crystal & symmetry & system & functional & V/N [Å³ per atom] & observed \\
\hline
Mo & Im-3m & -0.8% biaxial strain in the (111) plane & OFR2 & 15.3 & unstrained Mo (Im-3m): volume 15.59 Å³/atom (diffraction) \\
Na2HfWO6 & R-3 & - & DFT-r2SCAN & 12.0 & - \\
Sr4PBiO & I4mm & - & optPBE-vdW & 29.8 & - \\
Ge$_{6}$TaZr$_{2}$ & C222, no. 21 & - & DFT-r2SCAN & 17.3 & - \\
Cu2Au2Ag & C2/c & - & EAM (force field) & 15.1 & - \\
V2WSi6 & C222 & - & DFT-PBEsol & 12.8 & - \\
Br$_{6}$CaInNaSr & R3, no. 146 & - & r2SCAN+SOC & 35.0 & - \\
HfW & P2$_{1}$/m, no. 11 & - & LAK & 19.2 & - \\
CsCu2BiCl6 & R-3 & -2% uniaxial strain along [0001] & SevenNet-0 (machine-learned potential) & 33.9 & - \\
BaI$_{5}$La & C2/c, no. 15 & - & DFT-HSE06 & 40.8 & - \\
In$_{2}$LiNaO$_{4}$ & I$\bar{4}$, no. 82 & - & DFT-PBEsol & 14.3 & - \\
Br$_{3}$MgPZn$_{2}$ & Pm, no. 6 & - & optPBE-vdW & 28.1 & - \\
Ca4SSe3 & Cmmm & -1.2% biaxial strain in the (001) plane & PET-OMAD-S (machine-learned potential) & 24.1 & - \\
HgGaSTe & P-3m1 & - & rVV10 & 26.6 & - \\
F$_{6}$FePb & R$\bar{3}$, no. 148 & - & DFT-HSE06 & 17.1 & - \\
PdY & Cmcm, no. 63 & - & DFT-PBEsol & 21.6 & - \\